DFT results

crystal, symmetry, functional, remark, result, measured
technetium triiodide, Pmmn, r2SCAN+rVV10, -, maximum atomic magnetic moment μ_max 1.17 μB; magnetic polarization J 0.00 T; energetic preference for ferromagnetism over the lowest-lying alternative ordering -74 meV per magnetic atom, -
Co6C9Te8, P-3m1, r2SCAN meta-GGA, the magnetic order is undecided, maximum atomic magnetic moment μ_max 1.32 μB; magnetic polarization J 0.00 T; spin polarization ratio at the Fermi energy (absolute value) 0.00 %, -
Li3Cr(PO4)2, C2/m, r2SCAN+U, -, maximum atomic magnetic moment μ_max 2.45 μB; magnetic polarization J 0.00 T; energetic preference for ferromagnetism over the lowest-lying alternative ordering -2 meV per magnetic atom, -
lithium calcium nickel nitride (LiCa2NiN2), P-4m2, r2SCAN meta-GGA, the magnetic order is undecided, maximum atomic magnetic moment μ_max 0.73 μB; magnetic polarization J 0.13 T; spin polarization ratio at the Fermi energy (absolute value) 73 %; energetic preference for ferromagnetism over the lowest-lying alternative ordering 0.0 meV per magnetic atom, -
MnSi2CN2, P6_3mc, r2SCAN meta-GGA, -, maximum atomic magnetic moment μ_max 3.79 μB; magnetic polarization J 0.00 T; energetic preference for ferromagnetism over the lowest-lying alternative ordering -255.6 meV per magnetic atom, -
cobalt arsenide (Co7As), Fm-3m, r2SCAN meta-GGA, -, maximum atomic magnetic moment μ_max 1.90 μB; magnetic polarization J 1.56 T; spin polarization ratio at the Fermi energy (absolute value) 56 %; energetic preference for ferromagnetism over the lowest-lying alternative ordering 81 meV per magnetic atom, -
LaTi(BO3)2, P21/m, r2SCAN+U, the magnetic order is undecided, maximum atomic magnetic moment μ_max 0.72 μB; magnetic polarization J 0.10 T; energetic preference for ferromagnetism over the lowest-lying alternative ordering 0.0 meV per magnetic atom, -
Pb2Fe2Si2O9, Pbcn, r2SCAN+U, -, maximum atomic magnetic moment μ_max 3.99 μB; magnetic polarization J 0.00 T; energetic preference for ferromagnetism over the lowest-lying alternative ordering -20 meV per magnetic atom, -
LiTiS2, P63/mmc, r2SCAN meta-GGA, -, maximum atomic magnetic moment μ_max 0.72 μB; magnetic polarization J 0.00 T; energetic preference for ferromagnetism over the lowest-lying alternative ordering -1.7 meV per magnetic atom, -
cobalt chromium rhodium sulfide (Co2CrRh3S8), R-3m, r2SCAN+rVV10, the magnetic order is undecided, maximum atomic magnetic moment μ_max 2.67 μB; magnetic polarization J 0.15 T; energetic preference for ferromagnetism over the lowest-lying alternative ordering -83 meV per magnetic atom, -
intermetallic Fe2Ir3Sn, Cmmm, r2SCAN meta-GGA, -, maximum atomic magnetic moment μ_max 3.30 μB; magnetic polarization J 0.00 T; spin polarization ratio at the Fermi energy (absolute value) 0.00 %; energetic preference for ferromagnetism over the lowest-lying alternative ordering -138 meV per magnetic atom, -
intermetallic Ta3Cu, Pm-3n, r2SCAN meta-GGA, -, maximum atomic magnetic moment μ_max 0.09 μB; magnetic polarization J 0.10 T; spin polarization ratio at the Fermi energy (absolute value) 15 %, -
Cr12O17S, C2, r2SCAN+U, -, maximum atomic magnetic moment μ_max 2.42 μB; magnetic polarization J 0.00 T; energetic preference for ferromagnetism over the lowest-lying alternative ordering -42 meV per magnetic atom, -
CsNiO2, I-42d, r2SCAN+U, -, maximum atomic magnetic moment μ_max 1.79 μB; magnetic polarization J 0.00 T; energetic preference for ferromagnetism over the lowest-lying alternative ordering -279 meV per magnetic atom, -
intermetallic TiCo6Ga5, Cmmm, r2SCAN meta-GGA, -, maximum atomic magnetic moment μ_max 0.88 μB; magnetic polarization J 0.00 T; spin polarization ratio at the Fermi energy (absolute value) 0.00 %; energetic preference for ferromagnetism over the lowest-lying alternative ordering -35 meV per magnetic atom, -
intermetallic CoNi3, P6_3/mmc, OFR2, -, maximum atomic magnetic moment μ_max 1.87 μB; magnetic polarization J 1.06 T; spin polarization ratio at the Fermi energy (absolute value) 80 %; energetic preference for ferromagnetism over the lowest-lying alternative ordering 51 meV per magnetic atom, "CoNi3 (alloy, Fm-3m): ordered moment 1.9 μB (for Co, neutron diffuse scattering); CoNi3 (Fm-3m): saturation moment per atom 0.9 μB (extrapolated to 0 K and infinite field, magnetic induction)"
iron germanide, Pnma, r2SCAN meta-GGA, -, maximum atomic magnetic moment μ_max 2.28 μB; magnetic polarization J 0.85 T; spin polarization ratio at the Fermi energy (absolute value) 13 %; energetic preference for ferromagnetism over the lowest-lying alternative ordering 27 meV per magnetic atom, "FeGe (P213): net moment 0.5 μB/atom (on a bulk sample); FeGe (P6/mmm): ordered moment 1.7 μB (for Fe, roughly)"
praseodymium rhenium osmium silicide (PrReOsSi2), I-4m2, r2SCAN meta-GGA, 4f moments left out; the magnetic order is undecided, maximum atomic magnetic moment μ_max 0.14 μB; magnetic polarization J 0.04 T; spin polarization ratio at the Fermi energy (absolute value) 6 %; energetic preference for ferromagnetism over the lowest-lying alternative ordering 2 meV per magnetic atom, -
calcium copper oxide (CaCu7O8), P4_2/m, r2SCAN+U, -, maximum atomic magnetic moment μ_max 0.67 μB; magnetic polarization J 0.07 T; energetic preference for ferromagnetism over the lowest-lying alternative ordering -53 meV per magnetic atom, -
magnesium manganese niobium oxide (Mg2MnNb2O8), C2/c, r2SCAN+U, -, maximum atomic magnetic moment μ_max 4.20 μB; magnetic polarization J 0.00 T; energetic preference for ferromagnetism over the lowest-lying alternative ordering -2 meV per magnetic atom, -
niobium fluoride (Nb3F8), P-3m1, r2SCAN+rVV10, -, maximum atomic magnetic moment μ_max 0.15 μB, -
cobalt beryllium boride (CoBeB), P-62m, r2SCAN meta-GGA, the magnetic order is undecided, maximum atomic magnetic moment μ_max 0.22 μB; magnetic polarization J 0.09 T; spin polarization ratio at the Fermi energy (absolute value) 22 %; energetic preference for ferromagnetism over the lowest-lying alternative ordering 3 meV per magnetic atom, -
SrCaVMoO6, P21, r2SCAN meta-GGA, -, maximum atomic magnetic moment μ_max 1.36 μB; magnetic polarization J 0.00 T; spin polarization ratio at the Fermi energy (absolute value) 0.00 %; energetic preference for ferromagnetism over the lowest-lying alternative ordering -153 meV per magnetic atom, -
KOsO3, R-3, r2SCAN+rVV10, -, maximum atomic magnetic moment μ_max 1.14 μB; magnetic polarization J 0.00 T; energetic preference for ferromagnetism over the lowest-lying alternative ordering -196 meV per magnetic atom, -